Computed values

[PBEsol+U+SOC] infinite-layer YNiO2: electronic density of states near the Fermi level (within about 0.2 eV) = 0.319 states/eV per atom, highest atom-resolved orbital moment mL in absolute value = 0.022 Bohr magnetons
[AM05] ZrTe (P-6m2), +1.5% uniaxial strain along [1-100] (remark: doubtful: the average over energy may be far from the value at the Fermi level itself, and can even change the other way): electronic density of states near the Fermi level (within about 0.2 eV) = 0.173 states/eV per atom
[HSE06] CrRh (Amm2): computed band gap Eg = 0.00 eV
[HSE06] Sc2Te (P-3m1): computed band gap Eg = 0.00 eV
[PBEsol] cubic double perovskite Ba2UZnO6, +4.5% biaxial strain in the (001) plane, other dimensions held (remark: without LO-TO splitting): maximum zone-center phonon frequency (no LO-TO splitting) = 682 1/cm [experimental value: unstrained Ba2UZnO6 (Fm-3m): highest zone-centre phonon = 762 cm⁻¹ (powder, Raman)]
[LDA] NiCO5 (P1), spins parallel: largest on-site spin moment = 0.825 Bohr magnetons
[PBEsol] Ni2Mo (P63/mmc) (remark: doubtful: the average over energy may be far from the value at the Fermi level itself, and can even change the other way): electronic density of states near the Fermi level (within about 0.4 eV) = 1.423 states/eV per atom
[PET-OMat-S (machine-learned potential)] Fe13Ni (Amm2): compression modulus = 152 GPa
[MACE-MPA-0 (machine-learned potential)] AgCuSeO4 (I-4) (remark: doubtful: it relaxed to a cell whose proportions differ from the given one's by over 8%): enthalpy of formation = -0.61 eV atom⁻¹
[r2SCAN] Au2InSn (Pmmn), started as Pmmn: average volume per atom = 22.6 A^3/atom
[PET-MAD-S 1.6+D3(BJ) (machine-learned potential)] KCdInCl6 (P312), on the lattice of RbCdInCl6: compression modulus = 14 GPa
[RPA@r2SCAN] YSc2S3 (P-3m1): enthalpy of formation = -2.17 eV atom⁻¹